Calculated properties

We ran PET-OMAD-S (machine-learned potential) on Cu4Cd3GeBi4 (P-43m) and found that its softest optical mode frequency at q = 0 (negative if unstable) is 44.87 1/cm.
We ran HSE06 hybrid DFT on Ge2 Te5 (C2/m) and found that its calculated band gap is 0.33 eV.
When Ge1 N8 Sn5 (F4̄3m) is calculated with DFT (PBEsol), the average volume per atom is 12.7 Å³ per atom.
We ran r2SCAN meta-GGA on intermetallic Au₃Cu (Imm2) and found that its E_f is 0.00 eV atom⁻¹. In the lab, Au3Cu (phase not stated) shows a formation enthalpy of -16.1 kJ/mol (298 K).
When the lanthanum yttrium aluminum oxide LaYAl₂O₆ (Imm2) (-1.6% uniaxial strain along [100]) is calculated with DFT (PBEsol) (remark: doubtful), the orientationally averaged effective hole mass (harmonic average) is 0.982 m_e.
When intermetallic HfTi₂Ga₄ (Immm) is calculated with DFT (PBEsol), the E_f is -0.46 eV atom⁻¹.
We ran HSE06 hybrid DFT on Ge1 Se2 Sn1 (Pmn2₁) and found that its calculated band gap is 0.95 eV.
When intermetallic Pd₆NiBi (P4/mmm) (-2% uniaxial strain along [001]) is calculated with PET-OMat-S (machine-learned potential), the average volume per atom is 15.9 Å³ per atom.
When intermetallic Fe₇Ga (I4/mmm) is calculated with MACE-MPA-0 (machine-learned potential), the Voigt–Reuss–Hill shear modulus is 81.57 GPa, the E_VRH is 213.0 GPa, the elastic modulus C11 is 314.5 GPa, the elastic modulus C12 is 79.10 GPa, the elastic modulus C13 is 154.3 GPa and the elastic modulus C33 is 237.1 GPa.
We ran MACE-MPA-0+D3(BJ) (machine-learned potential) on C10H8N2S (P-1) (at 3 GPa) (remark: doubtful: it relaxed to a cell whose proportions differ from the given one's by over 8%) and found that its softest optical mode frequency at q = 0 (negative if unstable) is 57.40 1/cm.
When Cd3S2Se (R3m) is calculated with PET-OMat-S (machine-learned potential), the elastic modulus C44 is 14.90 GPa, the Poisson's ratio (Voigt–Reuss–Hill average) is 0.349, the isotropic aggregate VP is 3.864 km s⁻¹, the speed of sound (shear waves, polycrystal) is 1.859 km s⁻¹ and the θD from elastic constants is 206.5 K.
We ran DFT (PBEsol) on Ba1 Co1 La2 O12 Sr1 Te2 (R3) and found that its net spin moment is 0.16 μB per atom.
We ran r2SCAN meta-GGA on FeCo3Pd3 (Imm2) (at 12 GPa) (remark: doubtful: the cell's symmetry or starting geometry may have kept it from a lower structure) and found that its net spin moment is 1.38 μB per atom.
When As6 Ga1 In7 P2 (Pmm2) (-1% biaxial strain in the (001) plane) is calculated with B3LYP, the calculated band gap is 0.89 eV.
We ran mBEEF on intermetallic Nb₇Ru (Im3̄m) and found that its density of states within about 0.2 eV of the Fermi energy is 1.069 states/eV per atom.
When the cesium potassium vanadium fluoride Cs₂KV₂F₉ (P6₃/mmc) is calculated with r2SCAN meta-GGA, the net spin moment is 0.29 μB per atom.
We ran HSE06 hybrid DFT on Ba1 Cu1 P1 S4 (I4̄) and found that its unit cell dimension a is 6.804 Å, its unit-cell parameter c is 8.089 Å, its ρ is 3.194 g cm⁻³, its average distance from each atom to its closest neighbor is 2.239 Å, its shortest S nearest-neighbour distance is 2.049 Å and its distance from S to its farthest first-shell neighbor is 2.316 Å.
We ran mBEEF on the cobalt nickel boride CoNiB₂ (Pmc2₁) (remark: doubtful: it includes the strain energy of another functional's geometry) and found that its E_f is -0.23 eV atom⁻¹.
When Nb2Sn3Ge (Fdd2) is calculated with PET-MAD-S 1.6 (machine-learned potential), the E_f is -0.10 eV atom⁻¹.
We ran PET-OMAD-S (machine-learned potential) on LuIrAl (P-62m) (-3.6% biaxial strain in the (0001) plane) and found that its E_strain is 20.86 meV per atom and its mean biaxial stress (tension positive) is -5.872 GPa.
When post-perovskite magnesium metasilicate is calculated with SevenNet-0 (machine-learned potential), the Voigt–Reuss–Hill shear modulus is 90.09 GPa, the E_VRH is 216.6 GPa, the Poisson's ratio (Voigt–Reuss–Hill average) is 0.202, the isotropic aggregate VP is 7.785 km s⁻¹, the speed of sound (shear waves, polycrystal) is 4.758 km s⁻¹ and the θD from elastic constants is 770.2 K. Measurements on MgSiO3 (Pnma) find a longitudinal speed of sound of 11.03 km/s (isotropic average of Brillouin elastic constants). Measurements on MgSiO3 (enstatite, orthorhombic pyroxene) find a shear modulus of 75.7 GPa (298 K, isotropic average). Measurements on MgSiO3 (orthorhombic) find a Poisson's ratio of 0.216 (single crystal, 298 K, Hill average from single-crystal elastic constants, Brillouin scattering). Measurements on MgSiO3 (perovskite, Pnma) find a transverse speed of sound of 6.58 km/s (298 K). Measurements on MgSiO3 (phase not stated) find a Young's modulus of 90 GPa (ceramic) and a Debye temperature of 710 K.
We ran DFT (PBEsol) on the yttrium silver selenide YAgSe₂ (C2/m) (-1.5% biaxial strain in the (100) plane) and found that its electron effective mass m* is 0.88 m_e.
When In2Sc3GaN6 (Pm) is calculated with DFT (PBEsol), the electron effective mass m* is 0.26 m_e.
When FeS (P-6m2) (at 3 GPa) is calculated with PBEsol+SOC (remark: not the ground state), the density of states within about 0.2 eV of the Fermi energy is 0.984 states/eV per atom, the highest spin magnetic moment among all atomic sites is 1.968 μ_B and the maximum absolute local orbital moment is 0.038 μ_B. Experimentally, FeS (hexagonal) at ambient pressure has an ordered moment of 4 μB (for Fe, neutron diffraction).
When Cd3 Mg1 S2 Te2 (R3m) is calculated with DFT (PBEsol), the K0 is 47 GPa.
We ran HSE06 hybrid DFT on the zirconium indium silicide Zr₆InSi (P6̄m2) (remark: doubtful: it includes the strain energy of another functional's geometry) and found that its E_f is -0.30 eV atom⁻¹.
When the cesium rubidium zinc arsenide Cs₂RbZn₁₂As₉ (Cmmm) is calculated with PET-MAD-S 1.6 (machine-learned potential), the K0 is 38 GPa.
We ran GAM on AgGaGeSe4 (I-4) and found that its E_f is -0.35 eV atom⁻¹.
We ran r2SCAN meta-GGA on KLiSn4Cl10 (I422) (at 3 GPa) and found that its volumetric change is -11.80 %.
When the indium gallium arsenide In₃Ga₅As₈ (R3m) (at 1 GPa) is calculated with SevenNet-0 (machine-learned potential), the average volume per atom is 25.5 Å³ per atom.
When NbRh (Pmma) is calculated with r2SCAN meta-GGA, the unit cell dimension a is 13.68 Å, the b-axis lattice constant is 2.842 Å, the unit-cell parameter c is 4.826 Å, the ρ is 10.39 g cm⁻³ and the average distance from each atom to its closest neighbor is 2.755 Å.
We ran DFT (PBEsol) on Hg3S2Se (P-4m2) (P-4m2 order with 44% unlike pairs) and found that its energy relative to the P4̄m2 ordering with 22% unlike pairs is 0.675 meV per atom.